A15 Nb3Ge (Pm-3n) | DFT-PBEsol | mean density of states in a window of roughly ±0.2 eV centred on EF 1.366 states/eV per atom
In2AlNAs2 (Imm2) | DFT-PBEsol | mean density of states in a window of roughly ±0.2 eV centred on EF 0.093 states/eV per atom
B2 PdAl (Pm-3m, #221), at 20 gigapascals | DFT (LDA) | mean density of states in a window of roughly ±0.2 eV centred on EF 0.298 states/eV per atom | mean Fermi speed 10.13 10⁵ m/s
rhombohedral ordered Ta0.4Nb0.6C (R-3m, #166) | rev-vdW-DF2 | mean density of states in a window of roughly ±0.2 eV centred on EF 0.373 states/eV per atom
hexagonal VWS4 (P-6m2, #187) | LDA (VWN) | mean density of states in a window of roughly ±0.2 eV centred on EF 0.507 states/eV per atom | maximum atom-resolved spin moment 0.001 μ_B
trigonal MnTaPSb (P3m1, #156), at 2 gigapascals | r2SCAN+rVV10 | mean density of states in a window of roughly ±0.2 eV centred on EF 0.440 states/eV per atom | mean Fermi speed 3.139 10⁵ m/s | DOS spin polarization near EF -36.89 % | maximum atom-resolved spin moment 2.564 μ_B
orthorhombic Ta3Al5 (Pmmm, #47), +1.2% isotropic strain within the (010) plane | LAK | mean density of states in a window of roughly ±0.2 eV centred on EF 0.418 states/eV per atom
rock-salt titanium nitride | DFT-PBEsol | mean density of states in a window of roughly ±0.2 eV centred on EF 0.401 states/eV per atom | mean Fermi speed 7.355 10⁵ m/s | G_VRH 201.4 GPa | Hill-averaged Young's modulus 494.3 GPa | C12 131.2 GPa | C44 171.5 GPa; vs experimental value: shear modulus = 210 GPa (polycrystal, 298 K), Young's modulus = 340 GPa, C12 = 165 GPa (cubic), C44 = 163 GPa (cubic)
tetragonal La2AgAl (P4/mmm, #123), at 6 gigapascals | DFT (LDA) (remark: doubtful: the average over energy may be far from the value at the Fermi level itself, and can even change the other way) | mean density of states in a window of roughly ±0.2 eV centred on EF 0.857 states/eV per atom
NiAs-type MoN (P63/mmc) | DFT-r2SCAN | mean density of states in a window of roughly ±0.2 eV centred on EF 0.441 states/eV per atom | mean Fermi speed 7.453 10⁵ m/s
monoclinic ZnNSe3 (C2/m, #12), at 3 gigapascals | PBE+D3(BJ) | mean density of states in a window of roughly ±0.2 eV centred on EF 0.244 states/eV per atom
monoclinic ScInS2Se (P2/m, #10), at the lattice parameters of ScGaS2Se | r2SCAN+rVV10 | mean density of states in a window of roughly ±0.2 eV centred on EF 0.049 states/eV per atom
Mn5NiSnGe (Amm2) | DFT-PBEsol | mean density of states in a window of roughly ±0.2 eV centred on EF 0.864 states/eV per atom | DOS spin polarization near EF 11.57 % | maximum atom-resolved spin moment 1.945 μ_B
monoclinic Ni2Cu3 (C2/m, #12), -0.75% isotropic strain within the (100) plane | DFT-PBE (remark: doubtful) | mean density of states in a window of roughly ±0.2 eV centred on EF 0.766 states/eV per atom
monoclinic Nb2W5 (C2/m, #12), uniaxial [100] strain of -1% | DFT-PBEsol | mean density of states in a window of roughly ±0.2 eV centred on EF 0.420 states/eV per atom | energy difference ΔE with respect to the unstrained lattice 1.611 meV per atom | uniaxial stress (tension positive) -3.211 GPa
trigonal manganese germanium nitride (P3m1, #156), +2% isotropic strain within the (0001) plane | DFT-PBEsol (remark: not the ground state) | mean density of states in a window of roughly ±0.2 eV centred on EF 0.624 states/eV per atom | mean Fermi speed 2.572 10⁵ m/s | DOS spin polarization near EF -0.59 % | maximum atom-resolved spin moment 2.690 μ_B; vs experimental value: unstrained MnGeN2 (phase not stated): ordered moment = 4.8 μB (for Mn, 4.2 K)
monoclinic CoPt3Ge2Si2 (Pm, #6) | vdW-DF-cx | mean density of states in a window of roughly ±0.2 eV centred on EF 0.307 states/eV per atom
trigonal Li2AgHF2 (P-3m1, #164), +3% biaxial strain in (0001), no Poisson relaxation | DFT-PBEsol (remark: doubtful) | mean density of states in a window of roughly ±0.2 eV centred on EF 0.080 states/eV per atom
cubic Li3Au (Fm-3m, #225) | PBE+D3(BJ) | mean density of states in a window of roughly ±0.2 eV centred on EF 0.327 states/eV per atom | mean Fermi speed 7.195 10⁵ m/s
tetragonal Pb2ZrNbO6 (P4/mmm, #123), +3% strain along the [110] axis, no transverse cell relaxation | DFT-PBEsol | mean density of states in a window of roughly ±0.2 eV centred on EF 0.338 states/eV per atom | uniaxial stress (tension positive) 7.221 GPa
cubic KLaNbRuO6 (F-43m, #216), uniaxial [111] strain of +3% | DFT-r2SCAN | mean density of states in a window of roughly ±0.2 eV centred on EF 0.263 states/eV per atom | maximum atom-resolved spin moment 0.807 μ_B
tetragonal TiWCr2C2 (P4mm, #99), uniaxial [110] strain of -0.75% | DFT-PBEsol | mean density of states in a window of roughly ±0.2 eV centred on EF 0.604 states/eV per atom | energy difference ΔE with respect to the unstrained lattice 1.168 meV per atom | uniaxial stress (tension positive) -4.482 GPa
LiAgB2 (P-6m2), at 6 GPa | PBE+D4 | mean density of states in a window of roughly ±0.2 eV centred on EF 0.147 states/eV per atom
NiPt (R-3m), +2.4% uniaxial strain along [0001] | DFT-PBE | mean density of states in a window of roughly ±0.2 eV centred on EF 1.463 states/eV per atom | mean Fermi speed 3.404 10⁵ m/s | DOS spin polarization near EF -70.33 % | maximum atom-resolved spin moment 0.834 μ_B; vs experimental value: unstrained Ni0.5Pt0.5 (alloy, Fm-3m): ordered moment = 0.28 μB (for Ni, magnetic diffuse neutron scattering)
monoclinic PtNiGeSi (Pm, #6), at 5 gigapascals | optB88-vdW | mean density of states in a window of roughly ±0.2 eV centred on EF 0.357 states/eV per atom
Ti3Pb (P63/mmc) | DFT-PBEsol | mean density of states in a window of roughly ±0.2 eV centred on EF 1.112 states/eV per atom
cubic Sc3SnC (Pm-3m, #221) | DFT-r2SCAN | mean density of states in a window of roughly ±0.2 eV centred on EF 0.479 states/eV per atom | G_VRH 87.26 GPa | Hill-averaged Young's modulus 206.7 GPa | C11 235.7 GPa | C12 45.87 GPa | C44 82.49 GPa
NbSnS4, nanosheet, uniaxially strained in-plane by -0.75%, normal to a shortest lattice vector | DFT (LDA) | mean density of states in a window of roughly ±0.2 eV centred on EF 0.448 states/eV per atom | energy difference ΔE with respect to the unstrained lattice 0.471 meV per atom | uniaxial membrane stress (negative in compression) -0.546 N/m
tetragonal HfWSe8 (P422, #89) | DFT-PBE | mean density of states in a window of roughly ±0.2 eV centred on EF 0.294 states/eV per atom
η2-AlCu, uniaxial [001] strain of -1.2% | DFT (LDA) | mean density of states in a window of roughly ±0.2 eV centred on EF 0.196 states/eV per atom | energy difference ΔE with respect to the unstrained lattice 0.988 meV per atom | uniaxial stress (tension positive) -1.967 GPa
orthorhombic VGeSi (Fdd2, #43) | DFT-PBEsol | mean density of states in a window of roughly ±0.2 eV centred on EF 0.609 states/eV per atom
hexagonal Hf4ZnPbC2 (P-6m2, #187) | MS2 | mean density of states in a window of roughly ±0.2 eV centred on EF 0.378 states/eV per atom